DFT results

Laves phase Cu<sub>3</sub>Mg<sub>2</sub>Si by RPBE => lattice parameter a 5.0837 Å, c-axis length 7.972 Å; vs experiment: a = 5.001, c = 7.872 Å (X-ray diffraction)